{"compound": "GeTiCSn", "space_group": "P3m1", "system": "on the lattice of GeSiCSn", "method": "DFT-PBEsol", "average v_F [10⁵ m/s]": 1.933}
{"compound": "VSe2 (vanadium selenide)", "space_group": "P-3m1, trigonal", "system": "on the lattice of SnSe2", "method": "DFT-PBE", "remark": "doubtful", "average v_F [10⁵ m/s]": 1.664}
{"compound": "NiAs-type ScTe", "system": "+3% biaxial strain in the (0001) plane", "method": "AM05", "remark": "doubtful", "average v_F [10⁵ m/s]": 3.439}
{"compound": "Ni3Si", "space_group": "Pm-3m", "method": "vdW-DF-C09", "average v_F [10⁵ m/s]": 1.682, "G_Hill [GPa]": 110.4, "VRH Young's modulus [GPa]": 285.6, "elastic stiffness coefficient c11 [GPa]": 330.4, "elastic stiffness coefficient c12 [GPa]": 179.7, "elastic stiffness coefficient c44 [GPa]": 142.7, "experimental value": "Young's modulus 139.3 GPa"}
{"compound": "L11 NiCu", "method": "DFT-PBE", "average v_F [10⁵ m/s]": 3.550}
{"compound": "IrAuAg2 intermetallic", "space_group": "Pmm2, orthorhombic", "method": "DFT (LDA)", "remark": "doubtful", "average v_F [10⁵ m/s]": 4.051}
{"compound": "WC-type VN", "space_group": "P-6m2, hexagonal", "method": "DFT-PBEsol", "average v_F [10⁵ m/s]": 2.532}
{"compound": "NbN (niobium nitride)", "space_group": "Fm-3m, cubic", "method": "revPBE", "remark": "doubtful", "average v_F [10⁵ m/s]": 8.385}
{"compound": "BiSi3 (bismuth silicide)", "space_group": "Im-3m, cubic", "method": "DFT-r2SCAN", "remark": "doubtful", "average v_F [10⁵ m/s]": 9.397}
{"compound": "SnPb3", "space_group": "Fm-3m", "method": "DFT-PBE", "remark": "doubtful", "average v_F [10⁵ m/s]": 10.43}
{"compound": "AuAg3 intermetallic", "space_group": "Cmmm, orthorhombic", "system": "+1.5% uniaxial strain along [001]", "method": "DFT (LDA)", "remark": "doubtful", "average v_F [10⁵ m/s]": 11.09}
{"compound": "Ge2Si", "space_group": "I4/mmm, tetragonal", "method": "DFT-PBE", "average v_F [10⁵ m/s]": 11.19, "structural energy difference relative to the Cmcm form [meV/atom]": 379.6}
{"compound": "hcp Sn", "space_group": "P63/mmc", "system": "at 3 GPa", "method": "DFT-PBE", "remark": "doubtful", "average v_F [10⁵ m/s]": 12.84}
{"compound": "InBC", "space_group": "P-6m2, hexagonal", "method": "DFT (LDA)", "average v_F [10⁵ m/s]": 6.881}
{"compound": "AgCuAl2", "space_group": "R3m", "system": "+2% biaxial strain in the (11-20) plane", "method": "DFT-r2SCAN", "remark": "doubtful", "average v_F [10⁵ m/s]": 8.519}
{"compound": "AlPN2", "space_group": "P-6m2, hexagonal", "method": "r²SCAN+rVV10", "remark": "doubtful", "average v_F [10⁵ m/s]": 5.037}
{"compound": "AlB2-type HoB2", "system": "-1% biaxial strain in the (0001) plane", "method": "WC", "average v_F [10⁵ m/s]": 0.529, "largest on-site spin moment [μ_B]": 3.780}
{"compound": "TiSe2 (titanium selenide)", "space_group": "P-3m1, trigonal", "system": "on the lattice of HfSe2", "method": "PBE+D3(BJ)", "average v_F [10⁵ m/s]": 2.609, "G_Hill [GPa]": 16.08, "VRH Young's modulus [GPa]": 34.73, "elastic stiffness coefficient c11 [GPa]": 73.71, "elastic stiffness coefficient c12 [GPa]": 7.12, "elastic stiffness coefficient c13 [GPa]": -0.51, "experimental value": "unstrained TiSe2 (P-3m1): C12 42 GPa; unstrained TiSe2 (trigonal, P-3m1): C11 120 GPa (single crystal, inelastic neutron scattering)"}
{"compound": "GaAl intermetallic", "space_group": "C2/m, monoclinic", "system": "+1% biaxial strain in the (001) plane", "method": "DFT-r2SCAN", "average v_F [10⁵ m/s]": 13.53, "E_strained − E_unstrained [meV/atom]": 1.514, "average in-plane stress (σ_xx + σ_yy)/2 (tensile > 0) [GPa]": 1.420}
{"compound": "Li2CdPb intermetallic", "space_group": "Fm-3m, cubic", "system": "on the lattice of Li2CdSb", "method": "DFT (LDA)", "remark": "doubtful", "average v_F [10⁵ m/s]": 10.64}
{"compound": "HfMoN2", "space_group": "P-3m1", "method": "DFT-r2SCAN", "average v_F [10⁵ m/s]": 3.946}